1. Fe$_4$Co$_5$Ni$_7$ [P2/m], point defect V$_{\mathrm{Fe}}$[0] (site 3 of 4), 32-atom host supercell, chemical potentials taken from the elemental phases: DFT (PBEsol) energy of formation 2.2 eV
2. MgS$_2$ [Pa$\bar{3}$], (001)-oriented surface, 9.1 Å thick film: DFT (r2SCAN) surface energy σ 0.5 J/m^2
3. WAlO$_4$ [C2/m], point defect Sc$_{\mathrm{W}}$, site fraction 1/6: hybrid DFT (HSE06) (remark: doubtful) calculated widest DOS gap near the Fermi level E$_F$ 1.574 eV
4. ZrTiPd2, (110) film, about 13 Å thick (on the ordered crystal's own axes), with Ni for the outermost Pd: DFT (PBEsol) calculated bandgap 0.0 eV
5. ZrNbSb [Pnma], (100)-oriented surface, 14.7 Å thick film: optB88-vdW (remark: doubtful: it includes the strain energy of another functional's geometry) surface energy σ 2.1 J/m^2
6. ordered Hf$_{0.5}$Ti$_{1.5}$Mn [P4/mmm], (110)-oriented surface, 8.5 Å thick film: DFT (r2SCAN) (remark: doubtful: a missing or small moment may come from starting with too little spin, or none) surface energy σ 2.2 J/m^2
7. Pd$_{12}$Au$_3$Sb [P4/mmm], point defect H$_{\mathrm{i}}$[0], 32-atom host supercell, chemical potentials taken from the elemental phases: PET-OMat-S (machine-learned potential) energy of formation -0.3 eV
8. SrMg$_6$Ge$_2$ [P4/mmm], point defect Ga$_{\mathrm{Ge}}$, site fraction 1/8: hybrid DFT (HSE06) ΔE$_{sub}$ 0.2 eV
9. HgSnBi$_2$ [R$\bar{3}$m], (11$\bar{2}$0)-oriented surface, 4.4 Å thick film: DFT (r2SCAN) work function 4.5 eV
10. HfSnPtS$_6$ [P312], isolated sheet, 1L: rVV10 cleaving energy 0.3 J/m^2
11. Ti$_3$MoIr [Cmcm]: PET-OMat-S (machine-learned potential) (remark: without LO-TO splitting) ω$_{max}$(Γ) 309 1/cm
12. Co$_5$Ni [P$\bar{6}$2m], point defect V$_{\mathrm{Co}}$[0] (next to 10 Co and 2 Ni), 36-atom host supercell: DFT (PBEsol) D(E) averaged from about 0.4 eV below to about 0.4 eV above E$_F$ 0.967 states/eV per atom, DOS spin polarization near E$_F$ -53.99 %, total magnetization of the cell 51.16 Bohr magnetons, largest atomic spin magnetic moment 1.720 Bohr magnetons
13. WPt$_9$In$_2$ [P4/mmm], point defect Pd$_{\mathrm{Pt}}$ (site 3 of 4), site fraction 1/18: hybrid DFT (HSE06) D(E) averaged from about 0.4 eV below to about 0.4 eV above E$_F$ 0.331 states/eV per atom
14. SrCuNiP$_2$ [I$\bar{4}$m2]: PBEsol+DMFT maximum PM-phase persistent d-shell moment 0.066 Bohr magnetons, maximum short-time (τ = 0) d-shell moment 0.954 Bohr magnetons
15. Zn$_2$Cr$_3$GaSe$_8$ [R$\bar{3}$m], point defect Ga$_{\mathrm{Cr}}$[0], 28-atom host supercell: DFT (r2SCAN) (remark: not the ground state) mean outward relaxation of the nearest neighbours around the defect 0.034 Å, largest host-atom relaxation distance 0.036 Å
16. Mg$_2$CuAs$_2$O$_8$ [P$\bar{1}$], (001)-oriented surface, 18.6 Å thick film: HLE16 net magnetization 0.1 Bohr magnetons per atom
17. double perovskite strontium cobalt tungstate [I4/m], (100)-oriented surface, 5.5 Å thick film: DFT (LDA) (remark: not the ground state) IP 4.3 eV
18. Y3Ag3Si2Ge [P-62m], (10-10) surface, 18.1 Å film: DFT (r2SCAN) D(E) averaged from about 0.2 eV below to about 0.2 eV above E$_F$ 0.196 states/eV per atom
19. AgNi$_5$Te$_8$ [I$\bar{4}$m2], point defect Ag$_{\mathrm{Ni}}$[0] (4-fold site), 28-atom host supercell, chemical potentials taken from the elemental phases: DFT (LDA) energy of formation 0.2 eV
20. CrPO4F [C2/c], Cl substituting for O (site 1 of 2), 1 in 16: hybrid DFT (HSE06) calculated widest DOS gap near the Fermi level E$_F$ 1.905 eV, calculated highest occupied to lowest unoccupied eigenvalue gap 0.000 eV, total magnetization of the cell 9 Bohr magnetons, largest atomic spin magnetic moment 2.438 Bohr magnetons
21. Sr$_7$Pd$_2$Ag$_2$ [Imm2], point defect Ag$_{\mathrm{Sr}}$[0] (next to 3 Ag), 33-atom host supercell, chemical potentials taken from the elemental phases: DFT (PBEsol) energy of formation 0.7 eV
22. ZnInGaSe3Te [P1], neutral In interstitial, 35-atom cell, from the pure elements: PET-OMat-S (machine-learned potential) energy of formation 1.3 eV
23. CdGeAsP [I2$_1$2$_1$2$_1$]: hybrid DFT (HSE06) calculated bandgap 1.1 eV
24. Y$_3$Ni$_6$Al$_2$ [Im$\bar{3}$m], point defect La$_{\mathrm{Y}}$, site fraction 1/12: hybrid DFT (HSE06) D(E) averaged from about 0.4 eV below to about 0.4 eV above E$_F$ 0.431 states/eV per atom
25. ordered Hf$_{0.5}$Ti$_{0.5}$Ge$_2$ [Amm2]: PET-MAD-S 1.6 (machine-learned potential) lowest q = 0 optical phonon frequency ν$_{opt}$ (minus sign if imaginary) 91.37 1/cm
26. stannite copper cadmium germanium selenide [I$\bar{4}$2m], point defect Cr$_{\mathrm{Ge}}$, site fraction 1/5: GW (G₀W₀@r²SCAN) calculated widest DOS gap near the Fermi level E$_F$ 0.433 eV, calculated highest occupied to lowest unoccupied eigenvalue gap 0.433 eV [experiment: undoped Cu2CdGeSe4 (I-42m): band gap = 1.14 eV (powder, external quantum efficiency edge)]
27. Hf$_3$Ru$_2$Pd [P4/mmm], (101)-oriented surface, 12.1 Å thick film: DFT (PBEsol) work function 3.8 eV
28. CuGa$_5$Te$_8$ [P$\bar{4}$2m]: DFT (r2SCAN) lattice parameter a 5.943 Å, lattice parameter c 12.05 Å
29. ScAgSe$_2$ [P$\bar{4}$2$_1$m], point defect Cl$_{\mathrm{Se}}$, site fraction 1/16: DFT (r2SCAN) (remark: doubtful: the moment doesn't fit the electron count, so bands are partly filled on this k-mesh) total magnetization of the cell 0.781 Bohr magnetons, largest atomic spin magnetic moment 0.153 Bohr magnetons
30. SrAuAs [I4$_1$md], (100)-oriented surface, 8.8 Å thick film: DFT (PBEsol) D(E) averaged from about 0.2 eV below to about 0.2 eV above E$_F$ 0.338 states/eV per atom
31. CsCd$_2$BO$_3$Cl$_2$ [R32]: r²SCANh calculated bandgap 3.9 eV
32. PbSnTe$_2$, slab cut parallel to the (11$\bar{2}$0) plane, film thickness ~9 Å, {110}-oriented with respect to the parent cubic axes: HISS electron affinity (EA) 3.8 eV